With HSE06@PBE, we obtain for a 2D sheet of 1T-tin(IV) selenide (4-layer stack) a calculated band gap of 1.15 eV. Experimentally, bulk SnSe2 (P-3m1) has a band gap of 1.05 eV (approximate value).
With r²SCAN+D3(BJ)-ATM, we obtain for a (001)-oriented monoclinic GeO4Sn surface in P21/c (10.3 Å thick film) a calculated band gap of 1.64 eV.
Calculations on a (100)-oriented D022 titanium trialuminide surface (7.7 Å thick film) with DFT (PBE) yield a calculated band gap of 0.00 eV. As measured, bulk TiAl3 (phase not stated) has a band gap of 0 eV (metallic, no gap).
With RPBE, we obtain for a 2D sheet of monoclinic SnTe4Zr in P2/m (2-layer stack) a calculated band gap of 0.00 eV.
Calculations on monoclinic Ge3PbSSe3 in Pm with DFT (PBE) yield a calculated band gap of 0.63 eV.
With hybrid DFT (HSE06), we obtain for orthorhombic GeSi9Sn2 in Fmm2 a calculated band gap of 0.71 eV.
With optB86b-vdW, we obtain for CuPt-ordered InGaSb2 in R3m a calculated band gap of 0.00 eV. Measurements on Ga0.5In0.5Sb (alloy, F-43m) find a band gap of 0.34 eV.
Calculations on monoclinic Cl3Ga4N3 in Cm with GLLB-SC yield a calculated band gap of 3.81 eV.
With DFT (PBEsol), we obtain for orthorhombic CdCuGe in Ima2 a calculated band gap of 0.00 eV.
Calculations on the (110) surface of thortveitite-type Mg2As2O7 in C2/m (15.3 Å film) with DFT (r2SCAN) (remark: doubtful: the cells may differ in a second way, such as a distortion that only some of them made, so their differences needn't come from the stated change) yield a calculated band gap of 4.17 eV.
Calculations on the (001) surface of Na4OBr2 in I4/mmm (14.5 Å film) with HSE06@PBE yield a calculated band gap of 3.77 eV.
With DFT (PBEsol), we obtain for Ta3HfNbC5 in Cm a calculated band gap of 0.00 eV.
Calculations on a (0001)-oriented β-trisilicon tetranitride surface (4.4 Å thick film) with RPBE yield a calculated band gap of 1.21 eV. As measured, bulk Si3N4 (amorphous) has a band gap of 5.0 eV (stoichiometric).
With DFT (PBE), we obtain for tetragonal AlInKNa in I-4m2 a calculated band gap of 0.00 eV.
With DFT (r2SCAN), we obtain for the (10-10) surface of Pd2Si in P-62m (5.6 Å film) a calculated band gap of 0.00 eV. When bulk Pd2Si (P-62m) is measured, the band gap is 0 eV (a metal, no gap).
Calculations on a (0001)-oriented hexagonal thallium metal surface in P63/mmc (8.3 Å thick film) with PBEsol+SOC yield a calculated band gap of 0.00 eV. When bulk Tl (P63/mmc) is measured, the band gap is 0 eV (a metal, no gap).
Calculations on GaAlAs2 in Pmn21 with HSEsol yield a calculated band gap of 1.99 eV.
Calculations on a (110)-oriented tetragonal Rh2TiW surface in P4/mmm (3.9 Å thick film) with rev-vdW-DF2 yield a calculated band gap of 0.00 eV.
With HSE06@PBE, we obtain for monoclinic InGaO3 in C2/m a calculated band gap of 3.41 eV. In experiments on it, the band gap is 3.3 eV (β-Ga2O3 type, approximate).
Calculations on a sheet of Zn2PBr in R3m (4 layers) with DFT (r2SCAN) (remark: doubtful: so small a gap may close between the k-points) yield a calculated band gap of 0.07 eV.
Calculations on a (11-20)-oriented hexagonal CuNi surface in P-6m2 (7.4 Å thick film) with optB88-vdW yield a calculated band gap of 0.00 eV.
Calculations on a (11-20)-oriented rhombohedral ClFHNa surface in R3m (10.2 Å thick film) with PBE0@PBE yield a calculated band gap of 6.92 eV.
Calculations on a sheet of MoSeS in Pm (2 layers) with HSE06@PBE yield a calculated band gap of 1.63 eV. Measurements on MoSeS (P3m1) find an optical gap of 1.78 eV (film, 1 layer, 0 K, photoluminescence of the neutral exciton).
With DFT (PBEsol), we obtain for monoclinic As4Hf5Mn in C2/m a calculated band gap of 0.00 eV.